DFT results

Calculations on BaPt4Si4 [I4/m, no. 87] with MACE-MPA-0 (machine-learned potential) yield a bulk modulus of 137 GPa. Calculations on Zr4Ti4CuAg3 [Cm, no. 8] with PET-OMat-S (machine-learned potential) yield a bulk modulus of 102 GPa. When NiSi (Pnma) is measured, the bulk modulus is 165 GPa (powder, 300 K, synchrotron X-ray diffraction in a diamond anvil cell). With r2SCAN meta-GGA, we obtain for MnP-type nickel monosilicide [Pnma, no. 62] a bulk modulus of 182 GPa. Calculations on ZrV2Ga4 [I4/mmm, no. 139] with r2SCAN meta-GGA yield a bulk modulus of 145 GPa. With r2SCAN meta-GGA, we obtain for CsRbMgMnF6 [Pmmm, no. 47] a bulk modulus of 74 GPa. Calculations on ZrTi3C2S2 [P3m1, no. 156] with PET-OMat-S (machine-learned potential) yield a bulk modulus of 174 GPa. Calculations on Sr5CaHfO8 [Immm, no. 71] with DFT (PBEsol) yield a bulk modulus of 96 GPa. Calculations on Mn3Cr2Fe3Co3Si5 [R3m, no. 160] with MACE-MPA-0 (machine-learned potential) yield a bulk modulus of 177 GPa. With DFT (PBEsol), we obtain for Pb3SSeTe [C2/m] a bulk modulus of 51 GPa. With EAM (force field), we obtain for Fe2CoPt7Ni4 [P4mm, no. 99] a bulk modulus of 217 GPa. Calculations on Tl3OAt [P6_3/mmc, no. 194] with DFT (PBEsol) yield a bulk modulus of 24 GPa. With PET-OMat-S (machine-learned potential), we obtain for Fe12GaSn [P2/m, no. 10] a bulk modulus of 133 GPa. With DFT (PBEsol), we obtain for Nb4Co4Si3Ge [P-43m, no. 215] a bulk modulus of 207 GPa. With r2SCAN meta-GGA, we obtain for ZrTi3PdAu [I4/mmm, no. 139] a bulk modulus of 137 GPa. With PET-OMAD-S (machine-learned potential), we obtain for W5Ag2 [C2/m, no. 12] a bulk modulus of 229 GPa. Calculations on Cs2InBr5 [P4/mmm, no. 123] with DFT (PBEsol) yield a bulk modulus of 11 GPa. Calculations on Fr2RbLuF6 [Fm-3m] with PET-MAD-S 1.6 (machine-learned potential) yield a bulk modulus of 35 GPa. Calculations on InAlPSb [P2_1/m, no. 11] with DFT (PBEsol) yield a bulk modulus of 46 GPa. With DFT (PBEsol), we obtain for Ti3TaMo8 [Immm, no. 71] a bulk modulus of 222 GPa. Calculations on Rh2Co3Ru [P-1] with DFT (PBEsol) yield a bulk modulus of 260 GPa. Calculations on Ru2Ni3Pt5Pd2 [Imm2] with DFT (PBEsol) yield a bulk modulus of 262 GPa. With HSE06 hybrid DFT, we obtain for Sc3RuGa2Al3 [P-62m, no. 189] a bulk modulus of 105 GPa. Calculations on lithium zinc germanate [Pmn2_1, no. 31] with MACE-MPA-0 (machine-learned potential) yield a bulk modulus of 87 GPa. Calculations on LaLu3O4Bi4S8 [I4mm, no. 107] with SevenNet-0+D3(BJ) (machine-learned potential) yield a bulk modulus of 79 GPa.